GaB4As3PSb [P1], +1% biaxial strain in the (100) plane by HSE06 => calculated band-gap energy 1.5 eV
HAlSO5 [C2/c] by DSH => calculated band-gap energy 10.8 eV
Ni4Zn3 [I4/mmm, tetragonal] by HSE06 => calculated band-gap energy 0.0 eV
Cu2GaAlS4 [P1, triclinic] by PBEsol (remark: doubtful: it relaxed to a cell whose proportions differ from the given one's by over 8%) => calculated band-gap energy 0.4 eV
TeAsBr [P3m1, trigonal] by HSE06+D3 => calculated band-gap energy 1.5 eV
MnZrO3 [R3c, rhombohedral], -0.75% (0001) biaxial strain by HSE06 => calculated band-gap energy 4.5 eV
ZrCr3Al2C2 [P3m1, trigonal] by SCAN => calculated band-gap energy 0.0 eV
pyrite-type PtN2 by HSE06 => calculated band-gap energy 2.7 eV
Al6Si5 [R-3c, rhombohedral], at p = 10 GPa by HSE06 => calculated band-gap energy 0.8 eV
CuFeCoSnGe [Pmma, orthorhombic], collinear uudd ordering by PBEsol => calculated band-gap energy 0.0 eV
TaNb3Mo3Al [R3] by PBEsol+DMFT => calculated band-gap energy 0.0 eV
CuInF4 [P-43m, cubic], at p = 4 GPa by HSE06 => calculated band-gap energy 0.6 eV
Cu8SF6 [R-3, rhombohedral] by r²SCAN => calculated band-gap energy 0.2 eV
TaMoN2 [Pmm2, orthorhombic], Pmm2 configuration, 33% heteroatomic pairs by BEEF-vdW => calculated band-gap energy 0.0 eV
BiGaN2 [P3m1, trigonal], at p = 3 GPa by mBJ => calculated band-gap energy 0.0 eV
CaFeOSe [P2_1, monoclinic] by HSE06 => calculated band-gap energy 3.0 eV [measured: CaFeOSe (Pnma): optical gap 1.83 eV (taking the gap as indirect, at room temperature, by optical absorption, on a single crystal)]
FeNi2Sb [Fm-3m, cubic] by PBEsol (remark: not the ground state) => calculated band-gap energy 0.0 eV
RbKH2S2O6 [P1, triclinic], ε_[001] = -3%, uniaxial by HSE06 => calculated band-gap energy 6.4 eV
In7NP6 [R3m, rhombohedral] by optB88-vdW => calculated band-gap energy 0.0 eV
LaZnPS [R-3m, rhombohedral] by rev-vdW-DF2 (remark: doubtful: the gap is so narrow that the bands may be crossed or inverted) => calculated band-gap energy 0.1 eV
GeS2 [P42/nmc], at 4 GPa by LDA => calculated band-gap energy 1.1 eV [measured: GeS2 (phase not stated) at ambient pressure: band gap 3.4 eV]
Ir3PtAl4 [P2/m, monoclinic] by HSE06 => calculated band-gap energy 0.0 eV
BeCu2GeS4 [I-4, tetragonal] by HSE12s => calculated band-gap energy 2.6 eV
La8P4Se2S [C2/m, monoclinic], ε_[010] = -2.4%, uniaxial by HSE06 => calculated band-gap energy 0.0 eV